Simulation summary

1. tetragonal barium strontium telluride (BaSr4Te5) in #139: HSE06 with spin–orbit coupling a-axis Seebeck coefficient αa (undoped, T = 900 K) -389 μV/K
2. Cu2ZnSnTe2Se2 in Fmm2: r2SCAN+rVV10 r.m.s. amplitude of vibration of copper parallel to the a axis at 298 K 0.131 Å, b-axis RMS displacement of Cu at 298 K 0.134 Å, root-mean-square displacement of copper along the c axis at 298 K 0.136 Å, r.m.s. amplitude of vibration of zinc parallel to the a axis at 298 K 0.124 Å, b-axis RMS displacement of Zn at 298 K 0.121 Å, root-mean-square displacement of zinc along the c axis at 298 K 0.120 Å
3. bilayer with PbI2 on top of MoTe2: HSE06 with a spin-orbit shift calculated Eg(bottom layer) 1.367 eV, calculated Eg(top layer) 2.450 eV
4. rhombohedral lanthanum yttrium oxide (La3YO6) in #148, oxygen self-interstitial (O(i)), in the growth environment that most promotes this defect: r2SCAN with HSE06 band edges defect formation energy at mid-gap 0.03 eV
5. monoclinic CuAs2O6 in #12: r2SCAN one-dimensional r.m.s. amplitude of vibration of copper atoms at 0 K 0.042 Å, one-dimensional r.m.s. amplitude of vibration of arsenic atoms at 0 K 0.032 Å, one-dimensional r.m.s. amplitude of vibration of oxygen atoms at 0 K 0.050 Å
6. orthorhombic SrCu2GeSe4 in #40: r2SCAN r.m.s. amplitude of vibration of germanium parallel to the a axis at 298 K 0.092 Å, b-axis RMS displacement of Ge at 298 K 0.100 Å, root-mean-square displacement of germanium along the c axis at 298 K 0.090 Å, r.m.s. amplitude of vibration of selenium parallel to the a axis at 298 K 0.099 Å, b-axis RMS displacement of Se at 298 K 0.108 Å, root-mean-square displacement of selenium along the c axis at 298 K 0.098 Å
7. bilayer with GaSe on top of Bi2Te2S: r2SCAN+rVV10 with HSE06 band edges conduction band offset ΔEc (positive if lower in the bottom layer) 1.641 eV
8. Pd2Cu5Au in I4/mmm, 197Au Mössbauer spectrum: r2SCAN Au quadrupole splitting 1.42 mm/s, electric field gradient Vzz at Au 13.3 ×10²¹ V/m², Au quadrupolar asymmetry parameter ηQ 0.00
9. NaCl-type LiH: SCAN aggregate shear modulus 44.7 GPa, E_iso 94.9 GPa, ν_iso 0.0621, elastic stiffness constant C11 83.6 GPa, elastic stiffness constant C12 12.4 GPa, elastic stiffness constant C13 12.4 GPa; vs lab value: shear modulus 36.5 GPa (polycrystal, 298 K, 7Li isotope, Voigt average of single-crystal constants, ultrasound), Young's modulus 76 GPa (polycrystal, 298 K, 7Li isotope, ultrasound), Poisson's ratio 0.089 (powder, ultrasonic pulse-echo), C11 63.6 GPa (single crystal, ultrasonic sound velocity), C12 14.93 GPa (B1, single crystal, 298 K)
10. tetragonal lead zirconium titanium oxide (Pb2ZrTiO6) in #107, free carriers (electrons): HSE06 with spin–orbit coupling maximum power factor divided by relaxation time at room temperature 6.6 ×10¹⁰ W/(m K² s), maximum power factor divided by relaxation time at 600 K 21 ×10¹⁰ W/(m K² s), maximum power factor divided by relaxation time at 900 K 37 ×10¹⁰ W/(m K² s)
11. FeRh6Zn in P4/mmm: r2SCAN with spin–orbit coupling mL(Fe) with spins along the c direction 0.065 μB, mL(Fe) with spins along the a direction 0.056 μB
12. orthorhombic calcium vanadium oxide (Ca2VO3) in #71: r2SCAN with spin–orbit coupling anisotropy constant K 0.040 MJ/m³, magneto-crystalline anisotropy energy E_MCA 0.019 meV per magnetic atom
13. Ca2AuGa4Al3 in P-4m2: r2SCAN Au NQCC (absolute value) 117 MHz, frequency of the uppermost Au NQR line 58.5 MHz
14. Sr6Pt2Ag in P-31m: r2SCAN electric field gradient Vzz at Ag -0.17 ×10²¹ V/m²
15. Ti3MnFe4 in P4/mmm: r2SCAN with spin–orbit coupling mL(Mn) with spins along the c direction 0.006 μB, mL(Mn) with spins along the a direction -0.001 μB
16. Fd-3m Si(111) on P-3m1 La2O3(0001): r2SCAN+rVV10 W_sep 1.17 J/m2, dipole-induced potential shift at the interface 2.54 eV
17. Ti4CrRh3 in P4/mmm: r2SCAN Curie point 400 K, spin wave (SW) bandwidth WSW 435 meV
18. tetragonal Sc-Co-Al compound ScCo2Al in #123: r2SCAN (remark: The state that began with all its spins parallel has moments of quite other sizes, and lies 21 meV per spin above this order in r2SCAN, which is far less than in the model. So its spins don't follow the model, and none of these values can be relied on) spin wave (SW) bandwidth WSW 801 meV, largest spin-wave velocity 190 km s⁻¹, spin-wave velocity along the slowest direction 120 km s⁻¹
19. hexagonal Co-Ir compound CoIr3 in #194: r2SCAN Ir NQCC (absolute value) 31.8 MHz, frequency of the uppermost Ir NQR line 16.4 MHz
20. monoclinic rubidium manganese sulfide (RbMnS2) in #15: r2SCAN+rVV10 shortest Mn–S bond length 2.18 Å, shortest Rb–S bond length 3.40 Å
21. rhombohedral Fe-Pt-Sn compound FePt2Sn4 in #166: r2SCAN electric field gradient Vzz at Pt -7.05 ×10²¹ V/m², Pt quadrupolar asymmetry parameter ηQ 0.01
22. melt-quenched amorphous Se0.92Sb0.08: r2SCAN static dielectric constant ε0 9.721
23. TaNbRhIr in I-4m2: r2SCAN electric field gradient Vzz at Ta -1.78 ×10²¹ V/m², Ta NQCC (absolute value) 136 MHz, frequency of the uppermost Ta NQR line 29.2 MHz, electric field gradient Vzz at Nb 0.36 ×10²¹ V/m²
24. Na3Cr2NpSe6 in C2/m: r2SCAN shifted to the HSE06 gap calculated absorption onset energy minus bandgap 0.21 eV, photon energy at which the direct absorption coefficient reaches 10 μm⁻¹ 1.44 eV, α at 589 nm (direct transitions only) 22 per μm, ideal solar cell efficiency η (thickness L = 0.5 μm, direct absorption) 26.7 %
25. tetragonal Nb-Fe-Ir-Pt compound NbFeIrPt in #119, 193Ir Mössbauer parameters: r2SCAN Ir quadrupole splitting 0.01 mm/s
26. Y2IrGa2 in C2/m: r2SCAN electric field gradient Vzz at Ir -20.7 ×10²¹ V/m², Ir quadrupolar asymmetry parameter ηQ 0.38, Ir NQCC (absolute value) 408 MHz, frequency of the uppermost Ir NQR line 209 MHz
27. melt-quenched amorphous Se0.483Sb0.23Te0.227Ge0.06: HSE06 (remark: a learned potential made the glass) calculated electronic band gap ignoring tail states 1.747 eV
28. Cs9InO4 in I4/mcm: r2SCAN+rVV10 electric field gradient Vzz at In -2.41 ×10²¹ V/m², In quadrupolar asymmetry parameter ηQ 0.00, In NQCC (absolute value) 45.1 MHz, frequency of the uppermost In NQR line 7.51 MHz, electric field gradient Vzz at O 5.89 ×10²¹ V/m², O quadrupolar asymmetry parameter ηQ 0.11
29. Ba3(BO3)As in P63/mmc, Sm on Ba's site, site 2b at 0 0 0.25, in the growth that favours it most: r2SCAN with HSE06 band edges (remark: further charges may be stable) defect formation energy at mid-gap 0.61 eV
30. Te2SO7 in Pmn21, Nb on Te's site, in the growth that favours it most: r2SCAN+rVV10 with HSE06 band edges (remark: further charges may be stable) defect formation energy at mid-gap 0.84 eV
31. GdScBr6 in C2: r2SCAN+rVV10 r.m.s. amplitude of vibration of bromine parallel to the a axis at 298 K 0.166 Å, b-axis RMS displacement of Br at 298 K 0.165 Å, root-mean-square displacement of bromine along the c axis at 298 K 0.160 Å
32. Sc3Ir2Au in P4/mmm, 193Ir Mössbauer spectrum: r2SCAN Ir quadrupole splitting 0.74 mm/s, electric field gradient Vzz at Ir 4.78 ×10²¹ V/m², Ir quadrupolar asymmetry parameter ηQ 0.00